DFT results

Formula & Space group & Theory & Volume [Å3/atom] & measured \\
\hline
BiCaNaO$_{6}$W & No. 33 & r2SCAN meta-GGA & 15.9 & - \\
MnO & P63/mmc & r2SCAN meta-GGA & 12.4 & MnO (Fm-3m): volume = 10.99 Å³/atom (diffraction) \\
AuCNb$_{2}$ & No. 63 & r2SCAN meta-GGA & 14.7 & - \\
GeN$_{4}$Si$_{2}$ & No. 148 & r2SCAN meta-GGA & 11.0 & - \\